Calculated properties

| Formula | Space group | System | Functional | Remark | Result | observed |
|---|---|---|---|---|---|---|
| Sc2Mn2N3Cl3 | P-6m2 | - | revPBE | - | magnetic moment 0.7 Bohr magnetons per atom | - |
| Mo3Fe3AlGe | Pm | - | r2SCAN | doubtful: it includes the strain energy of another functional's geometry | heat of formation 0.0 eV atom⁻¹ | - |
| Ba2MgCr3O9 | Fmm2 | - | r2SCAN | - | magnetic moment 0.4 Bohr magnetons per atom | - |
| CuGaCl4 | Cmmm | pressure: 2 GPa | rev-vdW-DF2 | doubtful: the gap is so narrow that the bands may be crossed or inverted | calculated band gap Eg 0.1 eV | - |
| CdTiCo6C2 | P4/mmm | - | r2SCAN | - | atomic volume 11 Å^3/atom | - |
| HfSnS4 | C2/c | - | r2SCAN | - | atomic volume 25 Å^3/atom | - |
| SnSi4C3Ge2 | R3m | pressure: 1.5 GPa | GFN1-xTB (tight binding) | - | D(E) averaged from about 0.2 eV below to about 0.2 eV above EF 0.125 states/eV per atom | - |
| FePtNi2 | R-3m | - | SevenNet-0 (machine-learned potential) | - | heat of formation 0.1 eV atom⁻¹ | - |
| Zr2Sn2S7Se | P3m1 | - | PBE+D3(BJ) | - | directionally averaged hole effective mass (harmonic mean) 0.304 m₀ | - |
| K3PtFeO4 | Cmcm | - | PBE+U | - | length of lattice vector a 6.310 Å; cell parameter along the b axis 9.501 Å; unit-cell parameter c 11.17 Å | - |
| wurtzite GaN | P63mc | [1-100] axis strained uniaxially by +2.4% | r2SCAN | - | atomic volume 12 Å^3/atom | unstrained GaN (P63mc): volume = 11.52 Å³/atom (diffraction) |
| IrCuAl6 | P-6m2 | pressure: 7.5 GPa | BLYP | - | D(E) averaged from about 0.2 eV below to about 0.2 eV above EF 0.313 states/eV per atom | - |